Calculated properties

Task: estimate the LDA result for rutile hafnia.
Answer: computed bandgap 3.78 eV
In the lab, HfO2 (amorphous) shows a band gap of 5.7 eV (electron energy loss spectroscopy).

Q: What does PBEsol give for L12 Ni3Pt?
A: The softest optical mode frequency at q = 0 (negative if unstable) is 159.3 cm-1.

Q: What does MACE-MPA-0+D3(BJ) (machine-learned potential) give for O6SnTi2 in C222, #21?
A: The E_f is -2.54 eV per atom.

Task: estimate the CHGNet 0.3.0 (machine-learned potential) result for Co2Al13Cd in Amm2 (-0.5% biaxial strain in the (001) plane) (remark: doubtful: it relaxed to a cell whose proportions differ from the given one's by over 8%).
Answer: volume 16.9 A^3/atom

Task: estimate the PBE result for MnCo4Ni3 in P-4m2 (+1% uniaxial strain along [001]).
Answer: unit-cell parameter a 3.542 Å, lattice parameter c 7.120 Å, theoretical density 8.679 g cm⁻³, ⟨d_NN⟩ 2.481 Å, smallest first-neighbour distance of manganese 2.504 Å and longest Mn bond length in the first coordination shell 2.552 Å

Task: estimate the GFN1-xTB (tight binding) result for CoNiSi4 in P4/mmm, #123 (-4.5% biaxial strain in the (001) plane).
Answer: elastic strain energy 11.69 meV atom⁻¹ and ⟨σ_∥⟩ (tension positive) -2.059 GPa

Q: What does LDA give for beta-gallium(II) selenide (-1% biaxial strain in the (0001) plane)?
A: The volume is 23.3 A^3/atom.
Measurements on unstrained GaSe (P63/mmc) find a volume of 24.13 Å³/atom (diffraction).

Task: estimate the PBE+D3(BJ) result for ordered Sn0.25Ge0.75 in R3m, #160 (-1% biaxial strain in the (11-20) plane).
Answer: density of states within about 0.2 eV of the Fermi energy 0.063 states/eV per atom, elastic strain energy 1.882 meV atom⁻¹ and ⟨σ_∥⟩ (tension positive) -1.183 GPa

Task: estimate the PBEsol result for α-nickel monosulfide in P63/mmc, #194.
Answer: density of states within about 0.2 eV of the Fermi energy 0.626 states/eV per atom and ⟨v_F⟩ 3.694 10⁵ m/s

Task: estimate the HSE06@PBE result for ordered CdSe0.5Te0.5 in R3m, #160.
Answer: computed smallest valence-to-conduction band gap at the same k-point 0.788 eV

Task: estimate the Stillinger-Weber (force field) result for a sheet of WSeTe (-0.5% biaxial strain in its plane).
Answer: elastic strain energy 0.674 meV atom⁻¹ and mean in-plane stress (σ_xx + σ_yy)/2 (negative in compression) -0.645 N/m

Task: estimate the RPBE result for rock salt indium(III) nitride in Fm-3m, #225 (remark: without LO-TO splitting).
Answer: highest Γ-point phonon frequency 236 cm-1
When InN (F-43m) is measured, the highest zone-centre phonon is 457 cm⁻¹ (film, Raman scattering).

Task: estimate the r2SCAN result for AuInSe2 in P3m1.
Answer: density of states within about 0.2 eV of the Fermi energy 0.164 states/eV per atom

Q: What does BLYP give for NiSi2 in Fm-3m (+2% biaxial strain in the (001) plane)?
A: The density of states within about 0.2 eV of the Fermi energy is 0.324 states/eV per atom, the ⟨v_F⟩ is 7.247 10⁵ m/s, the elastic strain energy is 3.522 meV atom⁻¹ and the ⟨σ_∥⟩ (tension positive) is 2.292 GPa.

Task: estimate the PBE+rVV10L result for ordered Ba0.5Sr0.5Hf0.5Ti0.5O3 in Pmmm, #47 (+2% biaxial strain in the (100) plane).
Answer: computed bandgap 2.25 eV

Q: What does rev-vdW-DF2 give for SnGeSi6 in P-42m?
A: The E_f is 0.09 eV per atom.

Q: What does rev-vdW-DF2 give for Sn5MgO6 in P4mm (+1.5% biaxial strain in the (001) plane)?
A: The volume is 18.2 A^3/atom.

Task: estimate the HSE06@PBE result for ordered Mg0.5Zn0.5SnO3 in Pmc21, #26.
Answer: computed bandgap 2.99 eV

Q: What does r2SCAN give for titania in P42/nmc, #137 (on the lattice of ZrO2)?
A: The ⟨d_NN⟩ is 1.953 Å and the average nearest-neighbor distance at the 4-coordinate Ti site is 1.953 Å.

Q: What does PBE+D3(BJ) give for Ga4TeSe2S in R3m (remark: without LO-TO splitting)?
A: The highest Γ-point phonon frequency is 309 cm-1.

Q: What does MACE-MPA-0 (machine-learned potential) give for K2NiO4Zr in F-43m, #216?
A: The softest optical mode frequency at q = 0 (negative if unstable) is -180.5 cm-1.

Q: What does PET-OMAD-S (machine-learned potential) give for ordered Cd0.5Zn0.5Se0.5Te0.5 in P3m1, #156?
A: The volume is 28.1 A^3/atom.

Q: What does PBE give for normal spinel cobalt gallate (+2% uniaxial strain along [110])?
A: The computed bandgap is 0.73 eV.
In experiments on unstrained CoGa2O4 (spinel, Fd-3m), the band gap is 3.55 eV.

Q: What does PBE give for AlCl3 in Pm-3m?
A: The ΔE relative to R-3c is 144.0 meV atom⁻¹.